DFT results

formula; symmetry; system; measured; functional; result
O6 V2 W1; P42/mnm; -; ordered moment 0.9 μB (for V, neutron powder diffraction); r²SCAN; "electronic density of states near the Fermi level (within about 0.4 eV) 0.366 states/eV per atom; spin polarisation in the vicinity of the Fermi level 99.20 %; maximum spin magnetic moment on a single atom 1.566 μ_B"
Co6 Cu3 Ni1; P3m1; -; -; vdW-DF; "electronic density of states near the Fermi level (within about 0.4 eV) 0.936 states/eV per atom; spin polarisation in the vicinity of the Fermi level -55.38 %; maximum spin magnetic moment on a single atom 1.579 μ_B"
Ca1 Ga1 Pt1; P-6m2; -; -; r²SCAN; electronic density of states near the Fermi level (within about 0.4 eV) 0.523 states/eV per atom
MgRh4Al3; P4/mmm; neutral He interstitial, 32-atom cell; -; HSE; electronic density of states near the Fermi level (within about 0.4 eV) 0.150 states/eV per atom
S3 Se1 Sn1 Ta1; P3m1; -; -; r2SCAN-L; electronic density of states near the Fermi level (within about 0.4 eV) 0.300 states/eV per atom
Ni2 Ru1 W1; I-4m2; Fe_{Ru}, 1 in 8; -; r²SCAN; "electronic density of states near the Fermi level (within about 0.4 eV) 0.896 states/eV per atom; spin polarisation in the vicinity of the Fermi level -7.55 %; total spin moment per cell 2.566 μ_B; maximum spin magnetic moment on a single atom 2.591 μ_B"
C1 N4 Nb1 Zr4; R-3m; Nb_{Zr}⁰ (next to 3 C and 3 N), 30-atom cell; -; optPBE-vdW; electronic density of states near the Fermi level (within about 0.4 eV) 0.340 states/eV per atom
S2 Sn1 Te2 Zr1; P3m1; Fe_{Sn} (next to 6 Te), 1 in 8; -; r²SCAN; "electronic density of states near the Fermi level (within about 0.4 eV) 0.344 states/eV per atom; spin polarisation in the vicinity of the Fermi level -5.52 %; total spin moment per cell 3.071 μ_B; maximum spin magnetic moment on a single atom 3.077 μ_B"